Simulation summary

Formula; Space group; Method; Volume [Å^3/atom]; lab value
trigonal EuAl2Ge2; P-3m1; PET-OMat-S (machine-learned potential); 22.4; volume 22.51 Å³/atom (293 K, diffraction)